{"compound": "Fe6SnGe2Si3", "space_group": "P3m1", "method": "WC", "total magnetic moment per atom [Bohr magnetons per atom]": 0.5}
{"compound": "PdNiSi2", "space_group": "Pmn21", "system": "(010) surface, 5.4 Å film", "method": "DFT-PBEsol", "average nearest-neighbour interatomic distance [Å]": 2.333, "film thickness (nucleus to nucleus) [Å]": 4.227, "smallest interatomic separation [Å]": 2.268}
{"compound": "Ca2Ni6P5", "space_group": "I4/mmm", "method": "PW91", "remark": "doubtful: it includes the strain energy of another functional's geometry", "enthalpy of formation [eV atom⁻¹]": -0.8}
{"compound": "1T-titanium diselenide", "method": "PBE+D3(BJ)", "atomic volume [Å³ per atom]": 20, "observed": "volume = 21.80 Å³/atom (diffraction)"}
{"compound": "chalcopyrite cadmium silicon arsenide", "space_group": "I-42d", "method": "DFT-PBEsol", "K_0 [GPa]": 68}
{"compound": "In2AlN2P", "space_group": "Cm", "method": "DFT-PBEsol", "atomic volume [Å³ per atom]": 17}
{"compound": "In2PSb", "space_group": "R3m", "system": "(11-20) surface, 8.7 Å film", "method": "DFT-PBE", "ionization potential (IP) [eV]": 4.8}
{"compound": "ZrSSe", "space_group": "P63mc", "system": "Zr_i[0], 24-atom cell", "method": "PBE+D3(BJ)", "maximum change in position of a host atom [Å]": 0.153}
{"compound": "trigonal tellurium", "space_group": "P3121", "system": "(10-11) surface, 9.5 Å film", "method": "DFT-HSE06", "theoretical VBM–CBM gap [eV]": 0.4, "observed": "bulk Te (P3121): band gap = 0.33 eV (298 K)"}
{"compound": "InAl5P6", "space_group": "P1", "system": "Ga_Al (site 1 of 5), 1 in 10", "method": "DFT-PBE", "cell parameter a [Å]": 3.934, "lattice parameter b [Å]": 6.467, "cell length c [Å]": 10.42, "mean distance between the dopant and its 4 nearest neighbours [Å]": 2.395, "relative change in volume per atom [%]": 0.029}
{"compound": "TiZr2SiO8", "space_group": "C2/m", "method": "optB88-vdW", "atomic volume [Å³ per atom]": 11}
{"compound": "HZO (HfZrO4)", "space_group": "I41/a", "system": "N_O, 12.5% N", "method": "DFT-r2SCAN", "remark": "doubtful", "largest on-site spin moment [μB]": 0.564}
{"compound": "SnGeSeTe", "space_group": "R3m", "method": "DFT-PBE", "cell parameter a [Å]": 4.232, "cell length c [Å]": 22.21}
{"compound": "IrCo3Si4", "space_group": "R3", "system": "V_Ir[0], 32-atom cell", "method": "DFT-r2SCAN", "average outward displacement of the defect's nearest neighbors [Å]": -0.095, "maximum change in position of a host atom [Å]": 0.171}
{"compound": "Pb2FeNbO6", "space_group": "Pmm2", "system": "N substituting for O (next to 2 Nb), 8.33% N", "method": "HSE03", "remark": "not the ground state; doubtful: the moment doesn't fit the electron count, so bands are partly filled on this k-mesh", "theoretical widest gap in the density of states around E_F [eV]": 0.676, "theoretical energy gap between occupied and unoccupied states [eV]": 0.000, "net μ_spin per cell [μB]": 9.25, "largest on-site spin moment [μB]": 4.053, "observed": "undoped PbFe0.5Nb0.5O3 (perovskite, Cm): band gap = 2.67 eV (ceramic)"}
{"compound": "CaMnBi2", "space_group": "P4/nmm", "method": "DFT-PBE", "remark": "not the ground state", "cell parameter a [Å]": 4.565, "cell length c [Å]": 10.56, "D_calc [g/cc]": 7.739, "average nearest-neighbour interatomic distance [Å]": 3.067, "smallest interatomic separation [Å]": 2.829, "observed": "a = 4.498, c = 11.069 Å (295 K, neutron powder diffraction)"}